Computed values

Zr2AgAl (space group Cmmm) by r²SCAN+rVV10 => density of states within about 0.4 eV of the Fermi level 0.724 states/eV per atom
MgYSc2O (space group P4/mmm) by DFT-PBEsol => volume 19.0 Å³ per atom
NaZnSH (space group R-3m), using the NaZnSeH cell parameters by DFT-HSE06 => calculated band gap 3.26 eV
TiAs2O6H2 (space group P-3) by r²SCAN+D3(BJ) => mean electron mass 1.66 electron masses
LaZnPN (space group R3m) by DFT-r2SCAN => resistivity from phonons at 300 K (in the basal plane) 71.71 μΩ cm, resistivity from phonons at 300 K (along c) 94.92 μΩ cm, electron-phonon coupling constant λ 0.713, electrons' mean free path at 300 K 2.384 nm
Al2TeSe4 (space group I4/m) by DFT (LDA) => hole mass (harmonic mean over directions) 0.824 m_e, shear modulus (Hill average) 25.52 GPa, Young's modulus (Hill average) 61.90 GPa, elastic constant C11 71.22 GPa, elastic constant C12 9.41 GPa, elastic constant C13 16.67 GPa
TaFeCoSi (space group F-43m) by BEEF-vdW => elastic Debye temperature 399.5 K
CuIn4AlSe8 (space group P-42m) by DFT-HSE06 => lowest optical phonon at the zone centre (negative if imaginary) 44.74 cm⁻¹
Li2PbGeCl6 (space group R3) by WC (remark: doubtful: it includes the strain energy of another functional's geometry) => energy of formation -1.32 eV per atom
IrRh2Pt (space group I4/mmm) by r²SCAN+SOC => energy of formation -0.02 eV per atom
RuTiAl (space group I4mm) by PBEsol+DMFT => largest lasting moment of a d shell in the paramagnet 0.312 μB, largest instantaneous moment of a d shell 1.612 μB, mass enhancement of the quasiparticles 1.235
PtO2 (space group Pa-3) by vdW-DF3-opt2 => volume 10.0 Å³ per atom
V3Si (space group P4/mmm) by DFT-HSE06 => energy of formation -0.42 eV per atom [experiment: V3Si (Pm-3n): formation enthalpy = -150.62 kJ/mol (298 K)]
TiPd2Sb (space group P4/mmm) by PET-OMAD-S (machine-learned potential) => lowest optical phonon at the zone centre (negative if imaginary) 47.45 cm⁻¹
chalcostibite CuSbS2 (space group Pnma), +3% uniaxial strain along [100], other dimensions held by DFT-HSE06 => calculated band gap 1.56 eV [experiment: unstrained CuSbS2 (Pnma): band gap = 1.5 eV (approximate)]
α-CaF2, under +1.12% shear between [001] and [110] by DFT-HSE06 => calculated smallest direct gap 9.710 eV [experiment: unstrained CaF2 (Fm-3m): smallest direct gap = 12.1 eV (far-UV reflectance)]
K2PbSTe (space group P21/m) by DFT-r2SCAN => volume 39.2 Å³ per atom
Cs2SrMnBr6 (space group P-3m1) by PBEsol+DMFT => largest lasting moment of a d shell in the paramagnet 4.875 μB, largest instantaneous moment of a d shell 4.888 μB
CsWBr6 (space group R-3m), +4.5% (0001) biaxial strain, out-of-plane dimension fixed by AM05 => calculated band gap 0.00 eV
AgCuCdSnS4 (space group I-4) by DFT-r2SCAN => mean electron mass 0.09 electron masses
Cu3SeF2 (space group Immm), on the lattice of Ag3SeF2 by DFT-PBEsol => density of states within about 0.2 eV of the Fermi level 0.268 states/eV per atom
wurtzite CdO, +2% strain along the [1-100] axis, no transverse cell relaxation by DFT-r2SCAN => calculated smallest direct gap 0.147 eV [experiment: unstrained CdO (rock salt, Fm-3m): smallest direct gap = 2.3 eV]
HfMnCuRh (space group F-43m), using the HfMnIrRh cell parameters by DFT-HSE06 => net moment 1.20 μB per atom
Zr3MoN4 (space group Pmm2) by rVV10 => calculated band gap 0.00 eV